| crystal | space group | system | theory | remark | result | experiment |
|---|---|---|---|---|---|---|
| intermetallic Zn7Al | Fm-3m, #225 | - | r2SCAN meta-GGA | - | electronic DOS in a window of about ±0.4 eV centered on the Fermi energy 0.294 states/eV per atom | - |
| intermetallic CoPt6Sn | P4/mmm, #123 | point defect C(i)^{×}, 32-atom cell, chemical potentials of the pure elements | DFT (PBEsol) | doubtful | defect formation enthalpy ΔHf 2.41 eV | - |
| intermetallic Ti2Bi | I4/mmm, #139 | (100) face, 4.1 Å thick film | DFT-LDA | doubtful: the cells may differ in a second way, such as a distortion that only some of them made, so their differences needn't come from the stated change | WF 4.05 eV | - |
| LiAs (lithium arsenide) | P2_1/c, #14 | (001) face, 9.4 Å thick film | r2SCAN meta-GGA | - | valence band maximum below the vacuum level 4.13 eV | - |
| InNiO3 (indium nickel oxide) | Pnma, #62 | (100) face, 10.6 Å thick film | HSE06 hybrid DFT | - | valence band maximum below the vacuum level 6.40 eV | - |
| intermetallic TiNbCo5Al | P4/mmm, #123 | point defect V(Nb)^{×}, 32 atoms/cell | r2SCAN meta-GGA | - | average outward movement of the atoms coordinating the defect site -0.064 Å; displacement d_max of the most displaced host atom 0.071 Å | - |
| Zr2TaSe2S3Te | Cm, #8 | - | r²SCAN+D3(BJ) | - | electronic DOS in a window of about ±0.4 eV centered on the Fermi energy 0.369 states/eV per atom; GH 23.78 GPa; Hill Young's modulus EH 58.00 GPa; enthalpy of mixing ΔH_mix from the Cm end members Zr2TaSe5Te and Zr2TaS5Te -5.108 meV/atom; Poisson's ratio (Voigt–Reuss–Hill average) 0.220 | - |
| SrIrCuO5 (strontium iridium copper oxide) | C2/c, #15 | point defect V(Ir)^{×}, 32 atoms/cell | DFT (PBEsol) | doubtful: the cell, or its vacuum, may be too small for this result | electronic DOS in a window of about ±0.4 eV centered on the Fermi energy 0.651 states/eV per atom; spin polarisation in the vicinity of the Fermi level -11.60 %; net spin magnetic moment per cell 1.139 Bohr magnetons; maximum local spin moment 0.419 Bohr magnetons | - |
| intermetallic Zr2VPt | P4/mmm, #123 | point defect v(Pt)^{×}, 32 atoms/cell | PBEsol+DMFT | - | long-time d-shell moment in the paramagnet (maximum over sites) 1.527 Bohr magnetons; largest instantaneous d-electron local moment 2.346 Bohr magnetons | - |
| intermetallic Ti2CoGa | P4/mmm, #123 | (110) face, 5.9 Å thick film | v2-sregTM | - | electronic DOS in a window of about ±0.2 eV centered on the Fermi energy 0.816 states/eV per atom | - |
| Sr2AsCl | R-3m, #166 | (11-20) face, 6.7 Å thick film | r²SCAN+SOC | doubtful: it includes the strain energy of another functional's geometry | E_surf 0.78 J/m2 | - |
| intermetallic Au3In2Bi2 | C2/m, #12 | (001) face, 11.5 Å thick film | HSE06 hybrid DFT | - | electronic DOS in a window of about ±0.2 eV centered on the Fermi energy 0.300 states/eV per atom | - |
| Mn3Ga2Al | Cmmm | - | GAM | - | electronic DOS in a window of about ±0.2 eV centered on the Fermi energy 0.673 states/eV per atom; spin polarisation in the vicinity of the Fermi level -26.88 %; maximum local spin moment 3.035 Bohr magnetons | - |
| SrBi2O4 | C2/m | - | DSH | - | theoretical largest spacing between adjacent energy levels near the Fermi level 4.521 eV; theoretical highest occupied to lowest unoccupied eigenvalue gap 4.521 eV | - |
| Pt2CuAl | I4/mmm | (100) surface, 8.0 Å film | DFT-LDA | - | WF 5.24 eV | - |
| intermetallic Ag4Cu3 | C2/m, #12 | - | DFT-LDA | doubtful: it includes the strain energy of another functional's geometry | formation enthalpy 0.08 eV/atom | - |
| intermetallic FeCoPdNi | P4mm, #99 | (110) face, 5.4 Å thick film | vdW-DF-C09 | - | net spin moment 1.46 μB/atom | - |
| Mg2PbMnO6 | R3 | - | PBEsol+DMFT | - | long-time d-shell moment in the paramagnet (maximum over sites) 2.976 Bohr magnetons; largest instantaneous d-electron local moment 3.181 Bohr magnetons | - |
| intermetallic Nb3Ir | Pm-3n, #223 | point defect Zr(Ir), sublattice concentration 1/8 | r2SCAN meta-GGA | doubtful | substitution energy 2.84 eV | - |
| LaNbO4 | I41/a | - | HSE06 hybrid DFT | - | theoretical lowest direct bandgap 5.940 eV | LaNbO4 (C2/c): optical gap = 4.35 eV (from a fit that allows for excitons, at an unstated temperature, by diffuse reflectance, on a powder) |
| TbFe2Si2 (terbium iron silicide) | I4/mmm, #139 | point defect N(i)^{×}, 25 atoms/cell | DFT (PBEsol) | not the ground state | displacement d_max of the most displaced host atom 0.433 Å | - |
| Mn2Ni3Ge | R-3m | neutral O interstitial, 24-atom cell, from the pure elements | r2SCAN meta-GGA | - | defect formation enthalpy ΔHf -0.82 eV | - |
| ScGeSe | P4/nmm, #129 | point defect V(Ge)^{×}, 24 atoms/cell | r2SCAN meta-GGA | doubtful | electronic DOS in a window of about ±0.4 eV centered on the Fermi energy 0.371 states/eV per atom | - |
| YMnGeO5 | P-1, #2 | - | mBEEF | - | maximum local spin moment 3.676 Bohr magnetons | - |